First-principles data

GGA-PBEsol gives Pb₂Si₃C₃Sn₂ (R3m, No. 160) an atomic volume of 18.1 Å3/atom. GGA-PBEsol gives MgZn3O4 (P3m1) (+1.5% uniaxial strain along [0001]) an energy difference ΔE with respect to the unstrained lattice of 1.052 meV per atom and a uniaxial stress (+ tensile, − compressive) of 2.046 GPa. PET-OMat-S (machine-learned potential) gives KTiPCl (R3m, No. 160) an atomic volume of 23.3 Å3/atom. MACE-MPA-0 (machine-learned potential) predicts that ordered LiTa₀.₅Nb₀.₅O₃ (R3, No. 146) (+1.2% uniaxial deformation along [0001]) has an energy difference ΔE with respect to the unstrained lattice of 0.904 meV per atom and a uniaxial stress (+ tensile, − compressive) of 2.224 GPa. LDA predicts that In₂GaP₃ (I4̄m2, No. 119) (remark: doubtful: it includes the strain energy of another functional's geometry) has a formation energy per atom of -0.23 eV atom⁻¹. GGA-PBEsol gives MnFeCo3Pd3 (R-3m) a D(E) averaged from about 0.2 eV below to about 0.2 eV above E_F of 0.962 states/eV per atom, a spin polarization ratio near the Fermi energy of -55.18 % and a largest single-site spin moment (m_max) of 3.319 Bohr magnetons. PBE+U gives FeNiGe2O6 (C2/c) a formation energy per atom of -1.86 eV atom⁻¹. Measurements on LiZnN (F-43m) find a band gap of 1.98 eV (photoacoustic spectroscopy). GW (G₀W₀@PBE) predicts that half-Heusler LiZnN has a theoretical min. direct gap of 1.431 eV. MS2 predicts that VTaO₄ (Cmmm, No. 65) has a D(E) averaged from about 0.2 eV below to about 0.2 eV above E_F of 0.316 states/eV per atom, a spin polarization ratio near the Fermi energy of 88.22 % and a largest single-site spin moment (m_max) of 1.781 Bohr magnetons. MACE-MPA-0 (machine-learned potential) gives Pd₅CaSe (P4/mmm, No. 123) an elastic constant C44 of 34.22 GPa, a ν_H of 0.347, a longitudinal acoustic velocity (polycrystalline average) of 3.982 km/s, a shear sound speed (polycrystalline) of 1.926 km/s and an elastic-constant Debye temperature T_D of 247.3 K. LAK predicts that Mg₄ZrSnO₈ (P2/m, No. 10) ((001) biaxial strain, ε = +3%) has a conduction-band effective mass of 0.41 m_0. LDA gives CuAu-I Ga₀.₅Al₀.₅As (+1% uniaxial deformation along [001]) (remark: doubtful) a mean electronic dielectric constant ε_∞ of 11.53. GGA-PBE predicts that ordered GeTe₀.₂₅S₀.₇₅Se (P3m1, No. 156) (cell parameters taken from Pt₄TeS₃Se₄) has a theoretical band-gap energy of 0.00 eV. GGA-PBEsol gives CrB-type CaSi (-2% uniaxial deformation along [010]) a D(E) averaged from about 0.2 eV below to about 0.2 eV above E_F of 0.437 states/eV per atom, a Fermi-surface average of v_F of 3.562 10⁵ m/s, an energy difference ΔE with respect to the unstrained lattice of 2.588 meV per atom and a uniaxial stress (+ tensile, − compressive) of -2.020 GPa. PET-OMat-S (machine-learned potential) predicts that ScSr₂VO₆ (P4/mmm, No. 123) has an elastic constant C44 of 72.73 GPa. rev-vdW-DF2 gives anti-Ruddlesden-Popper Ca₄P₂O ((110) biaxial strain, ε = +2.25%) a conduction-band effective mass of 0.28 m_0. GGA-PBEsol gives TaTiMoP₃ (P3m1, No. 156) a theoretical density of 7.806 g/cm³, a mean distance to the closest neighbouring atom of 2.465 Å, a lattice parameter along the a axis of 3.229 Å, a unit-cell edge length c of 9.841 Å and an average of the 6 shortest interatomic distances from the Ti site of 2.490 Å. GGA-PBEsol gives ordered Hf₀.₅Ti₀.₅NbSi₂ (Pm, No. 6) ((100) biaxial strain, ε = +1.5%) a D(E) averaged from about 0.2 eV below to about 0.2 eV above E_F of 0.512 states/eV per atom, an energy difference ΔE with respect to the unstrained lattice of 6.927 meV per atom and a mean in-plane stress σ_∥ (positive = tensile) of 4.892 GPa. GGA-PBEsol gives Cs2GeBrI5 (I4mm) a theoretical density of 4.913 g/cm³, a mean distance to the closest neighbouring atom of 2.971 Å, a lattice parameter along the a axis of 7.883 Å, a unit-cell edge length c of 11.46 Å and an average of the 6 shortest interatomic distances from the Ge site of 2.722 Å. HSE gives Mo2S2SeTe (P3m1) (-3% biaxial strain in the (0001) plane) a theoretical band-gap energy of 0.96 eV. GGA-PBE gives ScTaO₄ (I4₁md, No. 109) an atomic volume of 12.2 Å3/atom. When LiCrO2 (R-3m) is measured, the ordered moment is 2.68 μB (for Cr, give or take 0.13). r²SCAN predicts that LiCrO₂ (C2/m, No. 12) has a largest single-site spin moment (m_max) of 2.775 Bohr magnetons. GGA-PBEsol gives Sr₂TiNbO₆ (I4/m, No. 87) (-2% uniaxial deformation along [100]) a D(E) averaged from about 0.2 eV below to about 0.2 eV above E_F of 0.211 states/eV per atom, an energy difference ΔE with respect to the unstrained lattice of 3.980 meV per atom and a uniaxial stress (+ tensile, − compressive) of -4.863 GPa. GGA-PBEsol gives Si₂N₂O (Cmc2₁, No. 36) ((001) biaxial strain, ε = -0.8%) an energy difference ΔE with respect to the unstrained lattice of 1.697 meV per atom and a mean in-plane stress σ_∥ (positive = tensile) of -2.558 GPa. PBE+D3(BJ) predicts that BiSbSeTe2 (Cm) has an atomic volume of 30.5 Å3/atom. MACE-MPA-0 (machine-learned potential) predicts that MoZrN₂ (P6₃/mmc, No. 194) has a B_0 of 330 GPa. GGA-PBE predicts that Co₃NiSi₈ (R3̄m, No. 166) ((0001) biaxial strain, ε = +1%) has an ε_zz (z normal to the (0001) plane) of -0.723 %. AM05 gives a nanosheet of CoTe₂ (biaxially strained in plane by +1%) a theoretical band-gap energy of 0.00 eV. rev-vdW-DF2 predicts that WNbSe₂Te₂ (P3m1, No. 156) ((0001) biaxial strain, ε = +0.8%) (remark: doubtful) has a D(E) averaged from about 0.4 eV below to about 0.4 eV above E_F of 0.481 states/eV per atom. GGA-PBEsol gives CuPt-ordered InAs₀.₅Sb₀.₅ a DOS(E_F) of 0.024 states/eV per atom. In the lab, SiO2 (amorphous) shows an electron mass of 0.5 m_e (film, tunnelling effective mass, thermally grown thin oxide, Fowler-Nordheim tunnelling). GGA-PBEsol gives SiO₂ (Ima2, No. 46) ((001) biaxial strain, ε = +1%) a conduction-band effective mass of 0.60 m_0. GGA-PBE gives HgGaSeTe (P4/mmm, No. 123) a D(E) averaged from about 0.2 eV below to about 0.2 eV above E_F of 0.407 states/eV per atom and a Fermi-surface average of v_F of 7.986 10⁵ m/s.